First-principles data

HISS gives CaCd$_2$ZnTe$_4$ (R3m, rhombohedral) a volume of 35.3 Å³ per atom. Experimentally, unstrained Ta2O5 (Pmmm) has a volume of 12.73 Å³/atom (diffraction). r²SCAN predicts that Ta$_2$O$_5$ (ditantalum pentoxide) (Pmmn, orthorhombic) ((100) in-plane biaxial strain of -0.8%) has a volume of 13.7 Å³ per atom. r²SCAN gives In5GaP4As2 (P1) a volume of 25.6 Å³ per atom. PBEsol+D3 predicts that B$_2$NP (Pmn2$_1$, orthorhombic) (-2.25% [010] uniaxial strain) has a volume of 8.4 Å³ per atom. PBEsol gives Hf$_2$SnPtS$_8$ (C2/m, monoclinic) a volume of 21.7 Å³ per atom. PBEsol gives MgTaN$_2$ (I4$_1$/amd, tetragonal) a volume of 10.1 Å³ per atom. When LaCuO3 (R-3c) is measured, the volume is 11.54 Å³/atom (diffraction). LDA gives rhombohedral LaCuO$_3$ a volume of 11.1 Å³ per atom. PET-MAD-S 1.6 (machine-learned potential) predicts that Mg$_5$ZnTe$_6$ (P$\bar{3}$1m, trigonal) (-2% [0001] uniaxial strain) has a volume of 25.7 Å³ per atom. PET-MAD-S 1.6 (machine-learned potential) gives TiSn2 (I4/mcm) (remark: doubtful) a volume of 23.3 Å³ per atom. AM05 predicts that SrPtAs (P$\bar{6}$m2, hexagonal) has a volume of 23.2 Å³ per atom. r²SCAN gives KCa$_2$InI$_6$ (R3, rhombohedral) a volume of 43.9 Å³ per atom. HSE06 predicts that Ni$_2$Al$_3$In (Pn$\bar{3}$m, cubic) has a volume of 16.1 Å³ per atom. HSE06 predicts that Mg$_2$ZnTe$_3$ (Cc, monoclinic) has a volume of 32.1 Å³ per atom. r²SCAN gives Si$_4$CGe$_3$ (P$\bar{4}$m2, tetragonal) a volume of 18.1 Å³ per atom. HSE06 gives PdSi$_2$ (I4/mcm, tetragonal) a volume of 14.7 Å³ per atom. In the lab, unstrained VSi2 (P6422) shows a volume of 12.82 Å³/atom (diffraction). HSE06 predicts that VSi$_2$ (vanadium disilicide) (Fddd, orthorhombic) ((100) in-plane biaxial strain of -1%) has a volume of 12.2 Å³ per atom.